{"formula": "O6 Ru2 Sr1", "sg": "P3̄1m", "case": "-1.5% biaxial strain in the (0001) plane", "lab value": "unstrained O6 Ru2 Sr1 (P-31m): a = 5.206, c = 5.235 Å (295 K, powder diffraction)", "xc": "DFT (r2SCAN)", "unit-cell edge length a [Å]": 5.179, "c-axis lattice parameter [Å]": 5.225, "crystal density [g cm⁻³]": 5.278, "avg. NN distance rNN [Å]": 1.989, "minimum distance from O to its nearest neighbors [Å]": 1.922, "first-shell O bond distance (max.) [Å]": 1.922}
{"formula": "r-BN", "sg": "R3m", "lab value": "a = 2.504, c = 10.01 Å (r-BN), density 2.25 g/cm³ (rhombohedral)", "xc": "r²SCAN+rVV10", "unit-cell edge length a [Å]": 2.502, "c-axis lattice parameter [Å]": 9.680, "crystal density [g cm⁻³]": 2.356, "avg. NN distance rNN [Å]": 1.445, "minimum distance from B to its nearest neighbors [Å]": 1.445, "first-shell B bond distance (max.) [Å]": 1.445}
{"formula": "Ba3SrNb2O9", "sg": "P-3m1", "xc": "hybrid DFT (HSE06)", "unit-cell edge length a [Å]": 5.933, "c-axis lattice parameter [Å]": 7.692, "crystal density [g cm⁻³]": 5.873, "avg. NN distance rNN [Å]": 2.159, "minimum distance from O to its nearest neighbors [Å]": 1.878, "first-shell O bond distance (max.) [Å]": 2.149}
{"formula": "Al2 C1 V6", "sg": "Immm", "xc": "DFT-PBEsol", "unit-cell edge length a [Å]": 5.636, "b lattice parameter [Å]": 5.867, "c-axis lattice parameter [Å]": 6.903, "crystal density [g cm⁻³]": 5.407, "avg. NN distance rNN [Å]": 2.148}